Calculated properties

K₂InCoO₄ (#8) | PET-OMat-S (machine-learned potential) | volume: 20 Å³ per atom
NbW₃ (#131) | HSE06 hybrid DFT | volume: 16 Å³ per atom
SrHgSi (#194), +1.6% uniaxial strain along [0001] | PET-MAD-S 1.6 (machine-learned potential) | volume: 26 Å³ per atom
LaYRhGe (#38) | HSE06 hybrid DFT | volume: 24 Å³ per atom
L12 TiIr3 (Pm-3m), +1% biaxial strain in the (001) plane | DFT (PBEsol) | volume: 14 Å³ per atom [expt.: unstrained TiIr3 (Pm-3m): volume = 14.21 Å³/atom (diffraction)]
Na₂AgInSe₂ (#187) | DFT (PBEsol) | volume: 23 Å³ per atom
TiZnBi (I4/mmm) | PET-OMat-S (machine-learned potential) | volume: 21 Å³ per atom
L12-ordered Pt₃Ni | DFT (PBEsol) | volume: 14 Å³ per atom